Measurements on LaH2 (Fm-3m) find a plasma energy of 3.88 eV (film, ellipsometry). We ran PBEsol on fluorite-type LaH2 (Fm-3m) (at 10 GPa) and found that its DOS within ~0.2 eV of EF is 0.287 states/eV per atom, its mean Fermi speed is 5.521 10⁵ m/s, its intraband plasma frequency ωp (isotropic average) is 4.320 eV and its ρ0λ averaged over transport directions is 15.21 10⁻¹⁶ Ω m².
We ran PBEsol on trigonal HfTi2CN2 (P3m1, no. 156) and found that its DOS within ~0.2 eV of EF is 0.352 states/eV per atom, its G_VRH is 191.3 GPa, its polycrystalline Young's modulus (Hill) is 466.1 GPa, its C11 is 520.2 GPa, its C12 is 136.8 GPa and its C13 is 167.0 GPa.
When trigonal TaWC (P3m1, no. 156) (at the lattice parameters of TaNbC) is calculated with BLYP+SOC, the DOS within ~0.2 eV of EF is 0.402 states/eV per atom and the mean Fermi speed is 5.674 10⁵ m/s.
When cubic niobium monocarbide is calculated with PBE, the DOS within ~0.2 eV of EF is 0.362 states/eV per atom, the mean Fermi speed is 8.176 10⁵ m/s, the intraband plasma frequency ωp (isotropic average) is 7.581 eV and the ρ0λ averaged over transport directions is 7.066 10⁻¹⁶ Ω m².